Calculated properties

At the r2SCAN meta-GGA level, TiCuAg (P3m1) shows a volume of 15 Å³/atom. At the DFT (PBEsol) level, 4H-ZnS (initial space group P63mc) shows a volume of 19 Å³/atom. In the lab, it shows a volume of 19.81 Å³/atom (4-layer polytype, diffraction). According to DFT-LDA, tetragonal TiPbO₃ has a volume of 12 Å³/atom. Experimentally, it has a volume of 12.66 Å³/atom (90 K, diffraction). At the Tersoff (force field) level, C (Fd3̄m) shows a volume of 6 Å³/atom. Measurements on C (Fd-3m) find a volume of 5.67 Å³/atom (313 K, diffraction). At the DFT (PBE) level, rocksalt HfN (Fm3̄m) shows a volume of 12 Å³/atom. In the lab, HfN (Fm-3m) shows a volume of 11.53 Å³/atom (diffraction). According to DFT (PBEsol), PtHfSi (F4̄3m) (biaxially strained by +1.2% in the (001) plane) has a volume of 19 Å³/atom. Experimentally, unstrained PtHfSi (Pnma) has a volume of 15.91 Å³/atom (diffraction). According to PET-OMAD-S (machine-learned potential), WC-type TaC has a volume of 11 Å³/atom. As measured, TaC (Fm-3m) has a volume of 11.04 Å³/atom (diffraction). According to PET-OMAD-S (machine-learned potential), LiNO3 (R-3c) (+2.4% biaxial strain in the (0001) plane) has a volume of 10 Å³/atom. According to DFT (PBEsol), RuIrGeTi (P4mm) has a volume of 14 Å³/atom. At the GFN1-xTB (tight binding) level, cubic BP shows a volume of 12 Å³/atom. In experiments on BP (F-43m), the volume is 11.77 Å³/atom (diffraction). According to DFT (PBEsol), PbF₂ (Fm3̄m) (at 10 GPa) has a volume of 15 Å³/atom. In experiments on PbF2 (Fm-3m) at ambient pressure, the volume is 17.46 Å³/atom (diffraction). According to PET-MAD-S 1.6 (machine-learned potential), cubic BaCl₂ (Fm3̄m) (at 4 GPa) has a volume of 30 Å³/atom. In experiments on BaCl2 (Fm-3m) at ambient pressure, the volume is 32.95 Å³/atom (diffraction). According to PET-OMAD-S (machine-learned potential), ordered Cs₀.₅K₀.₅I (P4/mmm) has a volume of 50 Å³/atom. According to RPBE, rhombohedral KNbO3 (R3m) (-0.75% biaxial strain in the (0001) plane) has a volume of 14 Å³/atom. When unstrained KNbO3 (P4mm) is measured, the volume is 12.98 Å³/atom (diffraction). At the DFT (PBEsol) level, Al₄Sr (I4/mmm) shows a volume of 22 Å³/atom. According to DFT (PBE), B2 RuHf (Pm-3m) has a volume of 17 Å³/atom. As measured, it has a volume of 16.77 Å³/atom (diffraction). At the r2SCAN meta-GGA level, hexagonal TaB₂ shows a volume of 9 Å³/atom. Experiment gives TaB2 (P6/mmm) a volume of 8.81 Å³/atom (diffraction). At the rigid-ion Morse (force field) level, CaLi₂SiO₄ (I4̄2m) shows a volume of 10 Å³/atom. Measurements on it find a volume of 10.33 Å³/atom (diffraction). According to DFT-LDA, AuAg2In (P-3m1) has a volume of 17 Å³/atom. At the PET-OMat-S (machine-learned potential) level, ordered In₀.₅Ga₀.₅O (R3̄m) shows a volume of 13 Å³/atom. At the DFT (PBEsol) level, cubic BAs (biaxially strained by +2.4% in the (110) plane) shows a volume of 14 Å³/atom. In the lab, unstrained BAs (F-43m) shows a volume of 13.63 Å³/atom (diffraction). According to DFT (PBE), PbCl2 (Fm-3m) has a volume of 29 Å³/atom. Measurements on PbCl2 (Pnma) find a volume of 25.91 Å³/atom (diffraction). According to EAM (force field), gamma-AlTi (P4/mmm) has a volume of 17 Å³/atom. At the GFN1-xTB (tight binding) level, white tin (Sn) shows a volume of 22 Å³/atom. Measurements on Sn (I41/amd) find a volume of 27.05 Å³/atom (diffraction). At the r2SCAN meta-GGA level, IrWTa₂ (P4/mmm) shows a volume of 16 Å³/atom. According to PET-OMat-S (machine-learned potential), Mo2Al3 (I4/mmm) has a volume of 16 Å³/atom. At the r2SCAN meta-GGA level, AlB₂N₂P (P3m1) shows a volume of 10 Å³/atom. At the PET-OMat-S (machine-learned potential) level, NbVN₂ (P6̄m2) shows a volume of 10 Å³/atom. At the PET-OMAD-S (machine-learned potential) level, AlB2-type VB2 (P6/mmm) (at 5 GPa) shows a volume of 8 Å³/atom. When VB2 (P6/mmm) at ambient pressure is measured, the volume is 7.93 Å³/atom (295 K, diffraction). According to PET-OMAD-S (machine-learned potential), antiperovskite Ca3NBi (Pm-3m) has a volume of 23 Å³/atom. Experimentally, it has a volume of 23.36 Å³/atom (diffraction). According to r2SCAN meta-GGA, cubic perovskite BaRuO3 (Pm-3m) (remark: doubtful) has a volume of 13 Å³/atom. When BaRuO3 (R-3m) is measured, the volume is 13.78 Å³/atom (diffraction). According to MEAM (force field), fcc Cu (at 1.5 GPa) has a volume of 12 Å³/atom. Experiment gives Cu (Fm-3m) at ambient pressure a volume of 11.60 Å³/atom (diffraction).